Simulation summary

compound & space group & system & method & remark & calculated band gap [eV] & experiment \\
\hline
Ga$_{6}$InAs$_{5}$Sb$_{2}$ & No. 44 & - & r2SCAN+rVV10+SOC & doubtful: the gap is so narrow that the bands may be crossed or inverted & 0.1 & - \\
AlAuNb & No. 194 & - & HSE12 & - & 0.0 & - \\
Sr3Lu4O9 & R3 & - & HSEsol & - & 4.8 & - \\
AgBa$_{2}$NaBr$_{6}$ & No. 146 & - & HSE & - & 4.4 & - \\
NaGeO6I & P312 & -1% biaxial strain in the (0001) plane & sX-LDA & - & 5.5 & - \\
Hg$_{3}$MgS$_{3}$Te & No. 31 & - & HSEsol & - & 1.1 & - \\
TlAgTe & No. 63 & - & vdW-DF3-opt2 & - & 0.3 & - \\
SnSiGe$_{2}$ & No. 156 & P = 6 GPa & MVS & - & 0.2 & - \\
InYF$_{6}$ & No. 225 & - & RS-DDH & - & 11.4 & - \\
2H-WSe$_{2}$ & - & P = 4.5 GPa & HSE06+D3(BJ) & - & 1.2 & WSe2 (P63/mmc) at ambient pressure: band gap 1.16 eV (single crystal, indirect, photocurrent spectroscopy) \\
NiTi & P21/m & +1.2% shear strain between [100] and [010] & GGA-PBEsol & doubtful: it relaxed to a cell whose proportions differ from the given one's by over 8% & 0.0 & unstrained NiTi (martensite, P21/m): band gap 0 eV (metallic, no gap) \\
AsPO$_{4}$ & No. 63 & - & GGA-PBEsol & - & 3.7 & - \\
BeSiP$_{2}$ & No. 122 & - & evGW0@r2SCAN & - & 2.0 & - \\
tetragonal Ni$_{2}$BaAs$_{2}$ & - & - & mBEEF & - & 0.0 & band gap 0 eV (metallic, no gap) \\
Fe3Al & Fm-3m & +3.6% biaxial strain in the (111) plane, other dimensions held & HSE & - & 0.0 & unstrained Fe3Al (Fm-3m): band gap 0 eV (metallic, no gap) \\
YCsS$_{2}$O$_{8}$ & No. 164 & using the CsScS$_{2}$O$_{8}$ cell parameters & RS-DDH & - & 9.2 & - \\
ZrMgN$_{2}$ & No. 166 & (0001) in-plane biaxial strain of -1% & HSE & - & 1.9 & - \\
AlInSc$_{2}$N$_{4}$ & No. 10 & uniaxial strain ε = +1.2% along [100] & GW (G0W0@r2SCAN) & - & 2.6 & - \\
Al$_{5}$Mg & No. 189 & - & OFR2 & - & 0.0 & - \\
HgCd$_{2}$MgTe$_{4}$ & No. 10 & - & HSE & - & 0.0 & - \\
NaAsS2 & C2/c & - & HSE & - & 1.8 & NaAsS2 (P21/c): band gap 2.23 eV \\
Zn$_{2}$BaN$_{2}$ & No. 164 & - & BEEF-vdW & - & 0.7 & - \\
NH4At & Imm2 & -2% biaxial strain in the (001) plane & HSE & - & 3.9 & - \\
BaMn2Sb2 & I4/mmm & +1% uniaxial strain along [100] & GGA-PBEsol & not the ground state & 0.0 & unstrained BaMn2Sb2 (tetragonal ThCr2Si2-type, I4/mmm): band gap 0.41 eV (four-probe electrical resistivity) \\